Computed values

Compound  Space group  System  Theory  Remark  Result  observed
LaBi5Al2O12  #8  -  GGA-PBEsol  -  theoretical direct band gap 2.799 eV  -
CuB2I8  #164  -  PBE+D3(BJ)  -  mean density of states in a window of roughly ±0.4 eV centred on EF 0.451 states/eV per atom  -
ordered YIn0.5Ga0.5O3  #164  -  MACE-MPA-0 (machine-learned potential)  -  volume per atom 14.5 Å^3/atom  -
YIn5N6  #164  -  DFT-LDA  -  volume per atom 12.7 Å^3/atom  -
Mg5Zn  #10  -  GGA-PBE  -  volume per atom 21.0 Å^3/atom  -
VSeS  #187  on the lattice of MoSeS  PBE+D3(BJ)  -  mean density of states in a window of roughly ±0.4 eV centred on EF 0.478 states/eV per atom; spin polarisation in the vicinity of the Fermi level -11.46 %; maximum local spin moment 0.802 μ_B  -
ordered Ge0.5Sn0.5Se2  -  sheet  DFT-LDA  doubtful: the gap is so narrow that the bands may be inverted  me* 0.40 m_e  -
cubic perovskite strontium cobaltite  #221  -  GGA-PBE  -  net magnetic moment μ 0.52 μB per atom  saturation moment per atom 0.5 μB (cubic perovskite)